We ran LDA on Pb2InVO6 in Pmm2 (+1% (001) biaxial strain) and found that its calculated lowest direct band-gap energy E_dir is 1.159 eV.
We ran PBEsol on MgCdSn2O6 in R3 (+2% strain applied along the [1-100] axis) and found that its calculated lowest direct band-gap energy E_dir is 1.722 eV.
When Hf2ZrTiO8 in I-42m (+1.6% strain applied along the [100] axis) is calculated with HSEsol, the calculated lowest direct band-gap energy E_dir is 5.061 eV.
We ran GLLB-SC on GeSn2N4 in P2_1/m (pressurized to 5 GPa) and found that its calculated lowest direct band-gap energy E_dir is 2.061 eV.
We ran r2SCAN+D3(BJ) on Sb2S3 in Pnma (+1.5% strain applied along the [010] axis) and found that its calculated lowest direct band-gap energy E_dir is 1.585 eV. When unstrained Sb2S3 (Pnma) is measured, the smallest direct gap is 1.72 eV (single crystal, optical absorption).
When Y3NiAlS7 in P6_3 (opposite spins on successive (0001) layers) is calculated with LDA, the calculated lowest direct band-gap energy E_dir is 0.663 eV.
When SnSi6C7 in R3m (+1% (0001) biaxial strain) is calculated with SCAN, the calculated lowest direct band-gap energy E_dir is 2.772 eV.
When AlB2P3 in P3m1 is calculated with PBE, the calculated lowest direct band-gap energy E_dir is 1.439 eV.
When YVN2Br2 in R3m (pressurized to 1.5 GPa) is calculated with PBE+D3(BJ), the calculated lowest direct band-gap energy E_dir is 1.200 eV.
We ran PBE on CaZn2N2 in P-3m1 and found that its calculated lowest direct band-gap energy E_dir is 0.816 eV. In the lab, CaZn2N2 (P-3m1) shows a band gap of 1.8 eV (trigonal P-3m1, powder, 300 K, diffuse reflectance).
We ran RPBE on SrAl2ZrO6 in P4/mmm and found that its calculated lowest direct band-gap energy E_dir is 2.390 eV.
We ran PBEsol on Ge2SiC3 in P3m1 and found that its calculated lowest direct band-gap energy E_dir is 2.091 eV.
When CuInCl4 in P2/m (pressurized to 8 GPa) is calculated with GW (G₀W₀@PBE), the calculated lowest direct band-gap energy E_dir is 1.869 eV.
We ran LDA on Rb2Au2I5Cl in Cm and found that its calculated lowest direct band-gap energy E_dir is 0.685 eV.
When MgHfSi2O7 in C2 (+3% uniaxial strain along [010], other dimensions held) is calculated with PBE, the calculated lowest direct band-gap energy E_dir is 4.655 eV.
When Al4Se3S in P3m1 is calculated with r2SCAN, the calculated lowest direct band-gap energy E_dir is 2.742 eV.
When Se2S in C2 is calculated with HSE06@PBE, the calculated lowest direct band-gap energy E_dir is 1.703 eV.
We ran PBE on an atomically thin sheet of ordered W0.5Mo0.5Te2 and found that its calculated lowest direct band-gap energy E_dir is 1.042 eV.
When tetragonal SrTiO3 in I4/mcm is calculated with r2SCAN, the calculated lowest direct band-gap energy E_dir is 2.287 eV. Experiment gives SrTiO3 (I4/mcm) a band gap of 3.26 eV (perovskite, single crystal, 3 K, optical absorption).
We ran GW (G₀W₀@PBE) on zinc-blende AgBr and found that its calculated lowest direct band-gap energy E_dir is 2.413 eV. Measurements on AgBr (phase not stated) find a smallest direct gap of 4.44 eV (4.2 K, exciton peak plus binding energy, optical absorption).
We ran PBE on TaNbO5 in Pmc2_1 (-4.5% strain applied along the [100] axis) and found that its calculated lowest direct band-gap energy E_dir is 1.805 eV.
We ran PBE on TiSiO4 in R-3m (pressurized to 8 GPa) and found that its calculated lowest direct band-gap energy E_dir is 3.344 eV.
We ran r2SCAN on ZrTiPd2Sn2 in P-4m2 (pressurized to 2 GPa) and found that its calculated lowest direct band-gap energy E_dir is 0.586 eV.
When YScAlN3 in P3m1 is calculated with HSE06, the calculated lowest direct band-gap energy E_dir is 2.592 eV.
When InGaO3 in R-3 is calculated with PBE, the calculated lowest direct band-gap energy E_dir is 1.643 eV. When InGaO3 (β-Ga2O3 type, C2/m) is measured, the band gap is 3.3 eV (approximate).
We ran PBE+D3(BJ) on ordered WS1.75Te0.25 in Cm (-1.6% strain applied along the [100] axis) and found that its calculated lowest direct band-gap energy E_dir is 1.435 eV.
We ran HSE06@PBE on PtS2 in P6_3mc and found that its calculated lowest direct band-gap energy E_dir is 1.652 eV.
When Cu4ScGa3O8 in P-3m1 is calculated with PBEsol, the calculated lowest direct band-gap energy E_dir is 1.495 eV.
When CdInAlO4 in R3m (same cell size and shape as MgInAlO4) is calculated with PBE, the calculated lowest direct band-gap energy E_dir is 1.573 eV.
When ordered In0.4Ga0.6P in R3m is calculated with LDA, the calculated lowest direct band-gap energy E_dir is 0.732 eV. When In0.4Ga0.6P (alloy, F-43m) is measured, the optical gap is 1.85 eV (approximate, 3.5-4 nm film made by ion implantation on GaP(111), optical absorption).
We ran PBE on Zn2STe in P3m1 (+3.38% shear strain between [1-100] and [11-20]) and found that its calculated lowest direct band-gap energy E_dir is 0.265 eV.
When SnPtS3Se in Ima2 is calculated with PBEsol, the calculated lowest direct band-gap energy E_dir is 0.576 eV.